First-principles data

| Formula | Symmetry | System | Method | Remark | Highest-frequency Γ mode without LO–TO splitting [1/cm] | measured |
|---|---|---|---|---|---|---|
| TaAlRu3 | Cmcm | - | PBEsol | without LO-TO splitting | 338 | - |
| AgLaTe2 | R-3m | - | PBEsol | without LO-TO splitting | 120 | - |
| cubic Mo6GaSi | Pm-3 | - | PBEsol | without LO-TO splitting | 322 | - |
| BaSrCa2P2O | I4mm | +1% uniaxial strain along [001] | PBEsol | without LO-TO splitting | 387 | - |
| NiSe2 | P-3m1 | - | r2SCAN+rVV10 | without LO-TO splitting | 276 | - |
| KSe | P63/mmc | - | PET-OMat-S (machine-learned potential) | without LO-TO splitting | 246 | - |
| triclinic Zr3PtS4Se2Te2 | P1 | - | rVV10 | without LO-TO splitting | 312 | - |
| trigonal BaSi2 | - | at 1 GPa | PET-OMAD-S (machine-learned potential) | without LO-TO splitting | 424 | BaSi2 (orthorhombic, Pnma): highest zone-centre phonon = 486 cm⁻¹ (film, Raman microscopy) |
| beta-Bi2Ti4O11 | - | - | r2SCAN | without LO-TO splitting | 898 | - |
| GeSi2C2Sn | I-4m2 | - | PET-OMat-S (machine-learned potential) | without LO-TO splitting | 610 | - |
| BaSiN2 | I-42d | +0.8% biaxial strain in the (110) plane | PBEsol | without LO-TO splitting | 963 | - |
| orthorhombic VWAuPt | Pmmm | at the lattice parameters of VWRhPt | HSE06 | without LO-TO splitting | 263 | - |
| cubic MgO2 | - | uniaxial [001] strain of +1.5% | r2SCAN | without LO-TO splitting | 904 | - |
| trigonal HgSiPH | P3m1 | - | rev-vdW-DF2 | without LO-TO splitting | 2078 | - |
| tetragonal Ag2Cu2TiSe4 | I-42m | - | r2SCAN | without LO-TO splitting | 326 | - |
| monoclinic CsAlSe3 | Cc | +1.6% biaxial strain in (001), no Poisson relaxation | r2SCAN | without LO-TO splitting | 403 | - |
| MnNiCu2 | I-4m2 | - | MACE-MPA-0 (machine-learned potential) | without LO-TO splitting | 230 | - |
| ZrVSn | P4/nmm | - | HISS+SOC | without LO-TO splitting | 307 | - |
| tetragonal SrCaZn | P4/nmm | - | HSE06 | without LO-TO splitting | 208 | - |
| rhombohedral MoB3 | R-3m | - | MACE-MPA-0 (machine-learned potential) | without LO-TO splitting | 905 | - |
| trigonal Mg2Zn2SSe3 | P3m1 | - | PBEsol | without LO-TO splitting | 367 | - |
| tetragonal Na2CdCl2Br2 | I4/mmm | - | r2SCAN | without LO-TO splitting | 271 | - |
| hexagonal K2NaBi | P63/mmc | (0001)-plane biaxial strain: -3% | PBEsol | without LO-TO splitting | 165 | - |
| orthorhombic AuCOBr | Pmn21 | at the lattice parameters of CuCOBr | rVV10 | without LO-TO splitting | 2036 | - |
| Eu4PtPd | C2/m | - | PBEsol | without LO-TO splitting | 124 | - |
| orthorhombic RuNiGaAl | Pmmm | - | PET-OMat-S (machine-learned potential) | without LO-TO splitting | 356 | - |
| cubic Nb2CrMn | Fm-3m | uniaxial [001] strain of -1% | HISS | without LO-TO splitting | 303 | - |
| cubic Ta3Ni | Pm-3n | - | SOGGA | without LO-TO splitting | 277 | - |
| orthorhombic CaVO3 | Cmcm | - | PBEsol | without LO-TO splitting | 928 | - |
| trigonal RbCaSbI6 | P312 | (0001)-plane biaxial strain: +0.75% | HSE06 | without LO-TO splitting | 181 | - |
| rhombohedral CdCN2 | R-3m | uniaxial [11-20] strain of -0.75% | PBEsol | without LO-TO splitting | 2020 | - |
| tetragonal AgCd2InS4 | I-42m | at 1.5 GPa | PBE0 | without LO-TO splitting | 328 | - |